{"compound": "Zn₆Hg₂S₆TeSe", "space_group": "Imm2", "system": "-1.6% biaxial strain parallel to (001)", "method": "Stillinger-Weber (force field)", "V/N [Å3/atom]": 22.3}
{"compound": "C₁₀H₄F₃NO₂S", "space_group": "P2₁/c", "system": "under 8 GPa pressure", "method": "r2SCAN+D3(BJ)", "V/N [Å3/atom]": 8.5, "observed": "C10H4F3NO2S (P21/c) at ambient pressure: volume = 11.35 Å³/atom (120 K, diffraction)"}
{"compound": "TaNbBiO₇F", "space_group": "Amm2", "method": "GGA-PBEsol", "V/N [Å3/atom]": 12.7}
{"compound": "Al2Te3", "space_group": "I41md", "method": "r²SCAN", "V/N [Å3/atom]": 35.9}
{"compound": "Cd₂HgZnS₄", "space_group": "Pm", "system": "-1.5% biaxial strain parallel to (001)", "method": "SevenNet-l3i5+D3(BJ) (machine-learned potential)", "V/N [Å3/atom]": 23.6}
{"compound": "CaPtGa₆", "space_group": "P4/mmm", "system": "+0.5% biaxial strain parallel to (001)", "method": "PET-OMAD-S (machine-learned potential)", "V/N [Å3/atom]": 18.7}
{"compound": "Hg₅Cu₃", "space_group": "P4/mmm", "method": "HSE", "remark": "doubtful: it relaxed to a cell whose proportions differ from the given one's by over 8%", "V/N [Å3/atom]": 18.2}
{"compound": "NbWAgCu", "space_group": "Pmm2", "method": "r²SCAN", "V/N [Å3/atom]": 15.6}
{"compound": "Ba₃Nb₂HfO₉", "space_group": "P3̄m1", "method": "GGA-PBEsol", "V/N [Å3/atom]": 13.7}
{"compound": "Ru₃RhNiAl₅", "space_group": "P4mm", "method": "GGA-PBEsol", "V/N [Å3/atom]": 12.9}
{"compound": "CS₂ (carbon disulfide)", "space_group": "Cmce", "method": "HSE06+D3", "V/N [Å3/atom]": 29.5}
{"compound": "Ti₂TaVN₂", "space_group": "P4mm", "system": "-0.5% biaxial strain parallel to (100)", "method": "GGA-PBEsol", "V/N [Å3/atom]": 11.6}
{"compound": "MoZrN2", "space_group": "P-6m2", "method": "r²SCAN", "V/N [Å3/atom]": 10.9}
{"compound": "Ba2NbMoO6", "space_group": "Fm-3m", "system": "at 20 GPa", "method": "GGA-PBEsol", "remark": "not the ground state", "V/N [Å3/atom]": 12.1}
{"compound": "Pd₂Cu₂Sn", "space_group": "C2/m", "system": "+1% biaxial strain parallel to (001)", "method": "PET-OMat-S (machine-learned potential)", "V/N [Å3/atom]": 15.2}
{"compound": "C8H4As2", "space_group": "P21/c", "system": "at 3 GPa", "method": "HSE06+D3(BJ)", "V/N [Å3/atom]": 11.9}
{"compound": "Ba₂CaNb₃O₉", "space_group": "P3̄m1", "method": "r²SCAN", "V/N [Å3/atom]": 13.4}
{"compound": "TiZr₂S₅Se", "space_group": "Cm", "method": "r2SCAN+D3(BJ)", "V/N [Å3/atom]": 22.0}
{"compound": "Ga₄As₃Bi", "space_group": "P4̄3m", "method": "SevenNet-0 (machine-learned potential)", "V/N [Å3/atom]": 26.0}
{"compound": "Ti₃CoBi", "space_group": "P2₁/m", "method": "PET-OMat-S (machine-learned potential)", "V/N [Å3/atom]": 18.3}
{"compound": "SrLaCu₂Ge₁₂", "space_group": "I4/mmm", "method": "GGA-PBEsol", "V/N [Å3/atom]": 20.1}
{"compound": "In4SSeTe4", "space_group": "Cm", "method": "rVV10", "V/N [Å3/atom]": 30.2}
{"compound": "Ti6NbAl5", "space_group": "Cmmm", "system": "+1.6% biaxial strain in the (010) plane", "method": "GGA-PBEsol", "V/N [Å3/atom]": 16.3}
{"compound": "Ca2LuRuO6", "space_group": "P4/mmm", "method": "r²SCAN", "V/N [Å3/atom]": 13.3}
{"compound": "InAl3N2P2", "space_group": "Cmm2", "method": "r²SCAN", "V/N [Å3/atom]": 16.0}
{"compound": "MnPb₄", "space_group": "Fmmm", "method": "MACE-MPA-0 (machine-learned potential)", "remark": "not the ground state", "V/N [Å3/atom]": 30.6}
{"compound": "ScCu₄P₂", "space_group": "P4₂/mnm", "method": "GGA-PBEsol", "V/N [Å3/atom]": 13.1}
{"compound": "Re₄Fe₂PtNi₃", "space_group": "P4mm", "method": "MACE-MPA-0 (machine-learned potential)", "V/N [Å3/atom]": 13.1}
{"compound": "HgZnO₂", "space_group": "R3̄m", "system": "-2.4% biaxial strain parallel to (101̄0)", "method": "GGA-PBEsol", "remark": "doubtful: a label or description may not fit the structure that was computed", "V/N [Å3/atom]": 12.9}
{"compound": "Ca2Cd4Zn3Ga", "space_group": "P-4m2", "method": "GGA-PBEsol", "V/N [Å3/atom]": 21.5}
{"compound": "Ni₄In₃Sn₂Sb", "space_group": "P3m1", "system": "-3.6% biaxial strain parallel to (0001)", "method": "CHGNet 0.3.0 (machine-learned potential)", "V/N [Å3/atom]": 19.0}
{"compound": "PdAg₂Se", "space_group": "Cmcm", "method": "GGA-PBEsol", "V/N [Å3/atom]": 17.6}